{"formula": "La3B4 (lanthanum boride)", "sg": "Immm", "xc": "PBEsol", "volume [Å³ per atom]": 18.8}
{"formula": "Na4AlGaF10 (sodium aluminum gallium fluoride)", "sg": "C2/m", "xc": "r2SCAN", "volume [Å³ per atom]": 12.4}
{"formula": "CsAgO (cesium silver oxide)", "sg": "I4/mmm", "xc": "PBEsol", "volume [Å³ per atom]": 26.2, "measured": "volume 26.96 Å³/atom (diffraction)"}
{"formula": "LaCoSb2 (lanthanum cobalt antimonide)", "sg": "P4/nmm", "xc": "PBEsol", "volume [Å³ per atom]": 23.5}
{"formula": "Lu12AsPS8", "sg": "Amm2", "xc": "r2SCAN+rVV10", "volume [Å³ per atom]": 20.1}
{"formula": "intermetallic Ta4Nb5Rh", "sg": "P4/mmm", "xc": "PET-MAD-S 1.6 (machine-learned potential)", "volume [Å³ per atom]": 17.7}
{"formula": "MgRhZn", "sg": "I4/mmm", "xc": "PBEsol", "volume [Å³ per atom]": 15.8}
{"formula": "TaSe3", "sg": "P21/m", "xc": "rev-vdW-DF2", "volume [Å³ per atom]": 21.8}
{"formula": "CsRbMgFeH6", "sg": "P3m1", "xc": "r2SCAN+rVV10", "volume [Å³ per atom]": 15.3}
{"formula": "LaGaSe2 (lanthanum gallium selenide)", "sg": "Pmc21", "xc": "PET-OMat-S (machine-learned potential)", "volume [Å³ per atom]": 25.3}
{"formula": "NiSi2 (nickel silicide)", "sg": "Fm-3m", "xc": "TM", "volume [Å³ per atom]": 12.9, "measured": "volume 13.17 Å³/atom (diffraction)"}
{"formula": "β-NaFeO2-type ZnGeN2", "xc": "PBEsol", "volume [Å³ per atom]": 11.3, "measured": "volume 11.40 Å³/atom (diffraction)"}
{"formula": "ZnCd4SeSTe3", "sg": "Cm", "xc": "PBEsol", "volume [Å³ per atom]": 29.5}
{"formula": "Ca3VN3 (calcium vanadium nitride)", "sg": "Cmcm", "xc": "HSE06", "volume [Å³ per atom]": 15.8, "measured": "volume 16.02 Å³/atom (diffraction)"}
{"formula": "BaSrPdAg3Ga4", "sg": "I212121", "xc": "r2SCAN", "volume [Å³ per atom]": 22.2}
{"formula": "intermetallic CaAuAl2", "sg": "Cmcm", "xc": "r2SCAN", "volume [Å³ per atom]": 20.1}